First-principles data

DFT-HSE06 predicts that ZnCd2Al3Bi3Te3 (Cm) has a calculated smallest direct gap of 0.707 eV.

HISS gives Ag2ZnGeSe2Te2 (C2) a calculated smallest direct gap of 0.999 eV and a mh* (harmonic average over directions) of 0.262 m₀.

DFT-PBEsol gives Mg2ZnS3 (P-3m1, #164) a calculated smallest direct gap of 2.104 eV.

DD-RSH-CAM predicts that AlSb (at 2 GPa) has a calculated smallest direct gap of 2.308 eV. Experimentally, AlSb (F-43m) at ambient pressure has a smallest direct gap of 2.22 eV (300 K).

DFT (LDA) predicts that RbNbO3 (P4mm) (on the lattice of KNbO3) has a calculated smallest direct gap of 2.315 eV.

DFT (LDA) gives PbMgSSe (P63mc, #186) (at 1 GPa) a calculated smallest direct gap of 1.902 eV.

DFT-HSE06 predicts that chalcopyrite AgAlSe2 (+2% uniaxial strain along [001]) has a calculated smallest direct gap of 2.310 eV, a strain energy of 0.939 meV atom⁻¹ and a uniaxial stress (tension positive) of 0.644 GPa. In the lab, unstrained AgAlSe2 (I-42d) shows a band gap of 2.7 eV (powder, diffuse reflectance).

r2SCAN+SOC predicts that β-HfMo2O8 (C2/c, #15) has a calculated smallest direct gap of 3.386 eV.

DFT-HSE06 predicts that Fr3Cs3H2F4 (C2/m, #12) has a calculated smallest direct gap of 3.950 eV.

DFT-HSE06 predicts that SrCaZrPbO6 (R3, #146) (-1.6% uniaxial strain along [1-100]) has a calculated smallest direct gap of 4.097 eV.

DFT-HSE06 predicts that MgCd2Be2Te5 (I-4m2, #119) has a calculated smallest direct gap of 2.458 eV.

r2SCAN+D3(BJ)-ATM+SOC gives YSc3In2N6 (P3m1, #156) (+4.5% biaxial strain in the (10-10) plane, other dimensions held) a calculated smallest direct gap of 1.288 eV.

HISS predicts that Ba5SSe4 (Immm) has a calculated smallest direct gap of 3.230 eV.

DFT-HSE06 gives SnPtO4 (Cmmm, #65) a calculated smallest direct gap of 1.408 eV.

DFT (LDA) predicts that GeSi5 (Imm2, #44) has a calculated smallest direct gap of 0.945 eV.

PBE0 predicts that KTlCu4Nb2S8 (Pm, #6) has a calculated smallest direct gap of 3.348 eV.